- magnesium cadmium oxide Mg4CdO5 (Immm, no. 71), (010) surface, 6.5 Å film: LDA mean distance to the nearest neighbour 2.105 Å, distance between the film's outermost nuclei 4.596 Å, shortest distance between two atoms 2.045 Å
- FeSi-type ruthenium monosilicide, neutral antisite Si on the Ru sublattice, 32-atom cell, Si-rich: LDA defect formation energy 0.63 eV
- InAlPAs (Cc), neutral As vacancy, 32-atom cell, from the pure elements: PBEsol defect formation energy 3.08 eV
- indium gallium oxide InGa3O6 (Cm, no. 8), neutral antisite In on the Ga sublattice (site 2 of 3), 30-atom cell: HSE06@PBE calculated widest gap near the Fermi level 3.582 eV, calculated gap between filled and empty levels 3.582 eV; vs measured: In0.5Ga1.5O3 (alloy, monoclinic beta-Ga2O3 type (dominant), C2/m): band gap 4.55 eV (film)
- InGaSbBi (R3m, no. 160): PBEsol density of states within about 0.2 eV of the Fermi level 0.105 states/eV per atom, shear modulus (Hill average) 19.20 GPa, Young's modulus (Hill average) 49.95 GPa, elastic constant C11 68.13 GPa, elastic constant C12 29.22 GPa, elastic constant C13 25.86 GPa
- lead zirconium titanium oxide Pb3Zr2TiO9 (Cm, no. 8): WC calculated band gap 2.82 eV
- magnesium cadmium zinc oxide MgCdZnO3 (Cm, no. 8): SevenNet-l3i5 (machine-learned potential) shear modulus (Hill average) 31.78 GPa, Young's modulus (Hill average) 86.92 GPa, Poisson's ratio (Hill average) 0.367
- lithium strontium iridium oxide LiSr3IrO6 (R-3c, no. 167): SCAN (remark: doubtful: it includes the strain energy of another functional's geometry) energy of formation -2.37 eV/atom
- tantalum lead sulfide TaPbS2 (P6_3/mmc, no. 194), Pb-site Bi, 1 in 8: PET-OMAD-S (machine-learned potential) substitution energy 0.12 eV
- Ni2Cu5 intermetallic (C2/m, no. 12), (100) surface, 4.1 Å film: r2SCAN surface energy 1.97 J/m2
- HgMgSeTe(11-20) surface (R3m, no. 160), 6.7 Å film: PBE surface energy 0.24 J/m2
- Hf2Si3C5 (Cm, no. 8), Hf-site Ta (site 1 of 2), 1 in 6: AM05 (remark: doubtful: the moment doesn't fit the electron count, so bands are partly filled on this k-mesh) net spin moment of the cell 0.748 μB, largest spin moment on one atom 0.178 μB
- rutile magnesium fluoride: HSE06@PBE calculated band gap 9.46 eV; vs measured: band gap 12.4 eV (reflectance)
- molybdenum aluminum silicide Mo6AlSi (Pm-3, no. 200), Si-site Ge, 1 in 4: PBE density of states within about 0.4 eV of the Fermi level 0.485 states/eV per atom
- Bi3SbTe6 (Cm), sheet, 3 layers: r²SCAN+D4 (remark: doubtful) ionization energy 5.15 eV
- Fe2CoAu intermetallic (Pmmm, no. 47), (110) surface, 6.4 Å film: PBEsol density of states within about 0.2 eV of the Fermi level 1.165 states/eV per atom, spin polarisation near the Fermi level -71.07 %, largest spin moment on one atom 2.771 μB